Calculations on BiPt<sub>2</sub>Te<sub>2</sub> (#194) with r2SCAN+rVV10 yield a n(Te 5s) per atom summed over filled states of 1.9, a Te 5s-band center vs. E<sub>F</sub> (occupied states) of -11.76 eV, a n(Te 5p) per atom summed over filled states of 4.1 and a Te 5p-band center vs. E<sub>F</sub> (occupied states) of -3.60 eV.

Calculations on ordered GaI<sub>0.8</sub>Br<sub>0.2</sub> (#79) with r2SCAN+rVV10 yield a hole effective mass in the ab plane of 0.27 m_0 and a hole eff. mass (c direction) of 0.26 m_0.

Calculations on TiRh<sub>5</sub> (#65) with r²SCAN yield a n(Ti 3d) per atom summed over filled states of 2.7, a Ti 3d-band center vs. E<sub>F</sub> (occupied states) of -2.40 eV, a n(Rh 4d) per atom summed over filled states of 8.2 and a Rh 4d-band center vs. E<sub>F</sub> (occupied states) of -2.87 eV.

Calculations on CuMgFeF6 (P42nm) with r2SCAN+U yield a magnetic moment per atom of 0.00 μB per atom.

With r²SCAN, we obtain for Ca2MgNi4As3 (P-4m2) a volume-normalised absorption cross-section of a small spherical particle in water over 400–700 nm of 26 μm²/μm³ and a volume-normalised absorption cross-section of a small spherical particle in water over 700–1350 nm of 7.4 μm²/μm³.

With r2SCAN+rVV10, we obtain for K2LiCdCl5 (Cmc21) an a-axis hole effective mass of 1.6 m_0 and a hole eff. mass (c direction) of 24 m_0.

Calculations on BaSr<sub>2</sub>Al<sub>6</sub> (#191) with r²SCAN yield a real part of the dielectric function at 633 nm of 0.39 and an Im(ε) at 633 nm of 6.7.

Calculations on C<sub>11</sub>H<sub>9</sub>AgCl<sub>4</sub>N<sub>2</sub>O<sub>2</sub> (#4) with r2SCAN+rVV10 yield an effective mass of electrons along the crystallographic b axis of 33 m_0.

Calculations on Hg3Te2I2 (C2/c) with r2SCAN+rVV10 yield an atomic volume of 35.3 Å3/atom. As measured, Hg3Te2I2 (C2/c) has a volume of 34.77 Å³/atom (diffraction).

With r²SCAN, we obtain for Ca<sub>2</sub>Ru<sub>2</sub>Ge<sub>2</sub>C (#12) a real part of the dielectric function at 633 nm of 6.3 and an Im(ε) at 633 nm of 13.

With r²SCAN, we obtain for MgPd<sub>8</sub>Zn<sub>2</sub> (#12) an electric field gradient V<sub>zz</sub> at Mg of -0.31 ×10²¹ V/m², an asymmetry parameter η of the Mg EFG tensor of 0.65, an abs(C<sub>Q</sub>) for Mg of 1.47 MHz, a highest Mg NQR frequency of 0.412 MHz, an electric field gradient V<sub>zz</sub> at Zn of -1.65 ×10²¹ V/m² and an asymmetry parameter η of the Zn EFG tensor of 0.11.

With r²SCAN, we obtain for LiLaGe (#189) a volume-normalised absorption cross-section of a small spherical particle in water over 400–700 nm of 13 μm²/μm³ and a volume-normalised absorption cross-section of a small spherical particle in water over 700–1350 nm of 2.6 μm²/μm³.